Computed values

Within PBEsol, LiSnAs (space group No. 166) is found to have a bulk modulus of 44 GPa.
In4PN2Sb (space group No. 115) was studied in PET-OMAD-S (machine-learned potential), where its ΔEf equals 0.13 eV per atom.
CV2 (space group No. 164) (-2.4% strain applied along the [11-20] axis) was studied in GFN1-xTB (tight binding), where its V/N equals 10.6 Å3/atom. Measurements on unstrained CV2 (Pbcn) find a volume of 10.99 Å³/atom (diffraction).
Within HSE06, RbLiTeI6 (space group P312) is found to have a calculated band gap of 2.74 eV.
Within r2SCAN, Ga8P4As3Sb (space group No. 156) is found to have a minimum optical phonon frequency ω_min at the Γ point (imaginary modes negative) of 31.80 cm⁻¹.
hcp Al (space group P63/mmc) (+1.2% shear strain between [1-100] and [0001]) was studied in LDA, where its electronic density of states near the Fermi level (within about 0.2 eV) equals 0.406 states/eV per atom, its ⟨vF⟩ equals 14.93 10⁵ m/s, its strain-induced change in total energy equals 0.468 meV per atom and its tangential stress equals 0.543 GPa.
Within r2SCAN+D3(BJ), VSTe (space group No. 187) (remark: without LO-TO splitting) is found to have a highest optical phonon frequency at Γ of 396 cm⁻¹.
AuGeAs (space group No. 160) was studied in PBEsol, where its C33 equals 293.3 GPa, its C44 equals 10.43 GPa and its Poisson's ratio (Hill) equals 0.312.
SnGe2Si2 (space group Imm2) was studied in r2SCAN, where its V/N equals 23.9 Å3/atom.
Within r2SCAN, BaSb2O6 (space group P4/mmm) (+2% biaxial strain in the (001) plane, other dimensions held) is found to have an electronic density of states near the Fermi level (within about 0.2 eV) of 0.233 states/eV per atom, a strain-induced change in total energy of 13.23 meV per atom and an average in-plane stress (tensile positive) of 7.022 GPa.
Within PET-OMAD-S+D3(BJ) (machine-learned potential), Li2BaCdSb2 (space group No. 12) is found to have a minimum optical phonon frequency ω_min at the Γ point (imaginary modes negative) of 71.21 cm⁻¹.
InBiS2 (space group R-3m) was studied in PET-OMat-S (machine-learned potential), where its ΔEf equals -0.36 eV per atom.
linzhiite (iron disilicide) (-2.4% (001) biaxial strain) was studied in r2SCAN, where its minimum optical phonon frequency ω_min at the Γ point (imaginary modes negative) equals 249.4 cm⁻¹.
CuAl (space group Pm-3m) (+2.4% biaxial strain in the (001) plane, other dimensions held) was studied in PBEsol, where its electronic density of states near the Fermi level (within about 0.2 eV) equals 0.346 states/eV per atom, its ⟨vF⟩ equals 8.979 10⁵ m/s and its average in-plane stress (tensile positive) equals 4.702 GPa.
Within GLLB-SC, Mg2SeTe (space group No. 156) (-1.5% (0001) biaxial strain) is found to have a calculated smallest direct gap of 3.598 eV.
Within N12, Na2MgSiSe4 (space group No. 121) is found to have a total (electronic + ionic) dielectric constant of 11.9.